Calculated properties

According to MN12-SX, La$_{2}$O$_{7}$Zr$_{2}$ in C2/m, No. 12 has a calculated minimum vertical band gap of 5.156 eV.
At the r²SCAN+D3(BJ) level, ClLaSe in Pmmn, No. 59 (in the unit cell of YSeCl) (remark: doubtful) shows a hole effective mass m$_{h}$* harmonically averaged over directions of 0.557 m0.
According to r2SCAN meta-GGA, M-DyNbO$_{4}$ has a cell volume per atom of 12.4 Å³/atom.
According to DFT (PBEsol), Co$_{2}$Fe$_{5}$Pt in R3m, No. 160 has a lattice parameter a of 4.037 angstrom, a c of 19.89 angstrom, a mass density of 10.50 g/cm^3, an average nearest-neighbour interatomic distance of 2.400 angstrom, a shortest Pt nearest-neighbour distance of 2.505 angstrom and a d$_{max}$ from Pt to its first coordination shell of 2.870 angstrom.
In experiments on CoMnRhSn (F-43m), the saturation moment per atom is 1.208 μB (5 K, SQUID magnetometry). According to PBEsol+SOC, quaternary Heusler CoMnRhSn has a net magnetization of 1.25 μB/atom.
According to SevenNet-l3i5 (machine-learned potential), Co$_{3}$Fe$_{5}$Ti in Imm2, No. 44 has a heat of formation of -0.18 eV per atom.
At the HSE06+D3(BJ) level, C$_{2}$H$_{3}$N in P2$_{1}$/c, No. 14 (1.5 GPa) shows a calculated minimum vertical band gap of 8.250 eV.
In the lab, Ba3O8V2 (R-3m) shows an optical gap of 3.57 eV (powder, diffuse reflectance edge). According to HSE06 hybrid DFT, Ba$_{3}$O$_{8}$V$_{2}$ in R-3m, No. 166 has a calculated minimum vertical band gap of 5.551 eV.
Experimentally, CH3Cl3Sn (Pnma) has a volume of 20.38 Å³/atom (293 K, diffraction). At the rVV10 level, CH$_{3}$Cl$_{3}$Sn in Pnma, No. 62 shows a cell volume per atom of 19.1 Å³/atom.
At the SevenNet-0 (machine-learned potential) level, Co$_{3}$Fe$_{4}$Pt in C2/m, No. 12 shows a heat of formation of -0.10 eV per atom.
At the r2SCAN meta-GGA level, Ge$_{3}$Se$_{3}$SnTe in Amm2, No. 38 (+1% biaxial strain parallel to (100)) shows a photon energy at which the absorption coefficient reaches 10 μm⁻¹ of 0.977 eV, an optical reflectivity at a wavelength of 589 nm of 64.92 %, an optical constant n at 589 nm of 4.834, an extinction coefficient k at 589 nm of 4.592, an optical constant n at 193 nm of 1.153 and an extinction coefficient k at 193 nm of 1.970.
According to TM, Hf$_{4}$S$_{3}$Te$_{5}$ in Cm, No. 8 (remark: doubtful: it includes the strain energy of another functional's geometry) has a heat of formation of -1.14 eV per atom.
According to PET-MAD-S 1.6+D3(BJ) (machine-learned potential), Ga$_{2}$STe in R3m, No. 160 has a lowest optical phonon frequency at Γ (imaginary shown as negative) of 60.79 cm-1.
In experiments on unstrained MgSiO3 (Pbca), the volume is 10.41 Å³/atom (diffraction). At the rigid-ion Morse (force field) level, MgSiO3 post-perovskite in Cmcm (+1.2% uniaxial strain along [100]) shows a cell volume per atom of 8.7 Å³/atom.
According to rev-vdW-DF2, SSeSn in P6$_{3}$mc, No. 186 (under biaxial strain of +3% in the (0001) plane, other dimensions fixed) has a strain energy of 17.28 meV atom⁻¹ and a mean in-plane normal stress in the tension-positive convention of 3.542 GPa.
According to r2SCAN meta-GGA, Cd$_{3}$S$_{5}$SeZn$_{3}$ in P1, No. 1 has a m$_{e}$* of 0.16 m0.
At the BEEF-vdW level, Co$_{3}$Ta in R-3m, No. 166 shows an optical reflectivity at a wavelength of 589 nm of 64.71 %, an optical constant n at 589 nm of 5.367, an extinction coefficient k at 589 nm of 4.505, an optical constant n at 193 nm of 1.005 and an extinction coefficient k at 193 nm of 2.553.
In the lab, CSi (F-43m) shows a hole mass of 0.45 m_e (3C). According to GFN1-xTB (tight binding), zinc blende CSi has a hole effective mass m$_{h}$* harmonically averaged over directions of 0.725 m0.
At the r2SCAN meta-GGA level, CsNbO$_{3}$ in P4mm, No. 99 shows a heat of formation of -2.73 eV per atom.
According to r²SCAN+D3(BJ), C2I6Se in P21/m (at 3 GPa) has a mass density of 5.067 g/cm^3, an average nearest-neighbour interatomic distance of 2.125 angstrom and a mean distance between the I site and its first-shell neighbors of 2.422 angstrom.
According to PET-OMat-S (machine-learned potential), MgCdS2 in P3m1 has a relative energy E$_{rel}$ (reference: Pmc21 ordering) of 3.462 meV atom⁻¹.
At the DFT-LDA level, Sn2Se3 in R-3m (remark: doubtful: it includes the strain energy of another functional's geometry) shows a heat of formation of -0.35 eV per atom.
When unstrained AuCu3 (Pm-3m) is measured, the volume is 13.08 Å³/atom (diffraction). At the DFT (PBEsol) level, AuCu$_{3}$ in I4/mmm, No. 139 (uniaxial strain ∥ [001]: +1.5%) shows a cell volume per atom of 12.8 Å³/atom.
At the r²SCAN+D3(BJ) level, C2BrNO in P-1 (on the lattice of C2ClNO) shows an average nearest-neighbour interatomic distance of 1.323 angstrom and a mean distance between the Br site and its first-shell neighbors of 1.898 angstrom.